How well do first-principles methods describe Na4ThW4O16 (I41/a)?

Volume: calculated: r²SCAN 15.55 Å³/atom | experiment: 15.48 Å³/atom (100 K, diffraction)